First-principles data

| Crystal | Space group | Case | Theory | Remark | Result | observed |
|---|---|---|---|---|---|---|
| B₃O₃N | #155 | - | r2SCAN, at 300 K with vibrations | - | phonon-corrected volume V at 300 K from the r2SCAN meta-GGA 9.69 A^3/atom | - |
| Ba2HgTaO6 | Fm-3m | (331) surface | r2SCAN+rVV10 | - | surface energy per unit area 1.04 J/m² | - |
| Au3ScO6 | C2/m | temperature: 300 | Boltzmann equation in PET-MAD, on a structure that the potential relaxed and DFT didn't | - | average lattice thermal conductivity at 300 K from the Boltzmann transport equation with a machine-learned potential 4.39 W/m·K; largest principal value of the lattice thermal conductivity tensor at 300 K (machine learning interatomic potential, phonon BTE) 6.81 W/m·K; LTC in the most thermally resistive direction at 300 K from the phonon Boltzmann equation with MLIP force constants 1.98 W/m·K; ratio of maximum to minimum directional lattice thermal conductivity at 300 K from the Boltzmann transport equation with a machine learning interatomic potential 3.43; direction-averaged LTC in the isotopically pure limit at 300 K (MLP-based phonon BTE) 4.40 W/m·K; mode-averaged relative phonon linewidth ⟨Γ/ω⟩ (MLFF + BTE, 300 K) 2.81 % | - |
| ordered Mg₀.₂₅Zn₀.₇₅O | #31 | - | r2SCAN, without spin-orbit coupling, over all directions | - | electron effective mass 0.27 mₑ | - |
| Sr₁₈NiTi₆Ge₂O₃₆ | #69 | - | r²SCAN | - | shear modulus of elasticity 81 GPa; Young's modulus E 203 GPa | - |
| Y4NiRh3BiTe3 | R3m | - | r2SCAN+rVV10 | - | B0 104 GPa | - |
| PdPtBe₄ | #31 | spin-orbit: if heavy | the bands' velocities (r2SCAN, with PBEsol's spin-orbit correction) | - | bare plasma frequency from the r2SCAN functional, after any correction for spin-orbit effects 5.25 eV | - |
| cesium vanadium trioxide (CsVO₃) | #57 | - | r2SCAN+U | - | shear modulus of elasticity 13 GPa; Young's modulus E 34 GPa | - |
| RuPdAl₂ (1 0 0) surface | #123 | - | r²SCAN | - | surface energy per unit area 2.02 J/m² | - |
| half-Heusler HfIrSb | #216 | temperature: 300 | r²SCAN | - | phonon thermal conductivity κph in the direction where it is highest, from the Boltzmann equation with r2SCAN at 300 K 21.92 W/m·K; isotopically pure average lattice thermal conductivity at 300 K (r2SCAN, BTE) 22.41 W/m·K; r2SCAN BTE 4ph share of heat-carrying phonon scattering at T = 300 K 7.1 %; phonon mean free path at which the normalized cumulative κL reaches 0.5 (BTE with r2SCAN, T = 300 K) 54.3 nm; BTE-calculated LTC along the a axis at 300 K using r2SCAN 21.92 W/m·K; r2SCAN lattice thermal conductivity κL in the b direction at 300 K from the phonon Boltzmann equation 21.92 W/m·K | - |
| ScTa₂C₃ | #71 | - | r²SCAN | - | B0 282 GPa | - |
| Si₃Se | #63 | - | r2SCANh | - | E_f -0.15 eV per atom | - |
| Pr₂AlGe₄ | #62 | - | GGA-PBEsol | 4f moments left out | magnetic moment 0.00 μ_B/atom | - |
| Mo₂SiSe₂S₄ | #156 | - | G0W0 with spin-orbit coupling | - | calculated band gap 1.01 eV | - |
| NaAsN₂ (1 0 1) surface | #122 | - | r2SCAN+rVV10 | - | surface energy per unit area 1.85 J/m² | - |
| Bi₂CoMnO₆ | #14 | - | r2SCAN+U | - | B0 109 GPa | - |
| ZnInN₂ | #122 | - | r2SCAN+rVV10 | - | B0 143 GPa | - |
| Ba₂LaAg₅Se₆ (1 0 1̄) surface | #12 | - | r2SCAN+rVV10 | - | surface energy per unit area 0.58 J/m² | - |
| Ag₂ZnSiO₄ | #7 | carriers: electrons | HSE06 with spin-orbit coupling where it matters | - | electron effective mass 0.38 mₑ | - |
| Sc6Ag5 | Immm | (015) surface | r²SCAN | - | work function 3.19 eV | - |
| ordered LiGa₁.₅Al₀.₅AsTe₂ | #115 | - | r²SCAN | - | r2SCAN electronic dielectric constant 7.58 | - |
| MnPd4 | I4/m | - | r²SCAN | - | highest magnetic moment on any atom 4.22 μB; saturation magnetization 0.00 T; magnitude of the spin polarisation of the Fermi-level density of states 0.00 %; energy of the lowest non-ferromagnetic order relative to the ferromagnetic state -38 meV per magnetic atom | - |
| Ti₃NbMo₂C₆ | #12 | - | r²SCAN | - | B0 301 GPa | - |
| Li₂Hg | #180 | - | r2SCAN, for the best-conducting or the mean polarisation | - | lowest plasmon excitation energy (polarization-averaged or polarized along the best-conducting direction) 7.08 eV | - |
| scandium orthoborate (ScBO₃) | #15 | - | r²SCAN | - | B0 197 GPa | ScBO3 (R-3c): bulk modulus 166 GPa (synchrotron powder XRD in a diamond anvil cell at room temperature) |
| luberoite (Pt₅Se₄) | - | - | r²SCAN | - | magnetic moment 0.00 μ_B/atom | - |
| CaTiNiPtBi₂ | #24 | - | r²SCAN | - | shear modulus of elasticity 46 GPa; Young's modulus E 118 GPa | - |
| Mg5Ni8O13 | P3 | - | r2SCAN+U | - | calculated band gap 3.86 eV | - |
| AuCu3-type YSn3 | Pm-3m | (110) surface | r²SCAN | - | surface energy per unit area 0.50 J/m² | - |
| Ac2Ti2O7 | Cmc21 | - | r²SCAN | - | mean atomic volume 13.3 A^3/atom | - |
| NaMgScTeSe2 | R3m | (11-20) surface | r²SCAN | - | surface energy per unit area 0.59 J/m² | - |
| CaY₃O₂N₂ | #123 | compare: mixture | GGA-PBEsol | - | PBEsol equilibrium volume 13.86 A^3/atom; E_form at the PBEsol level -2.452 eV per atom | - |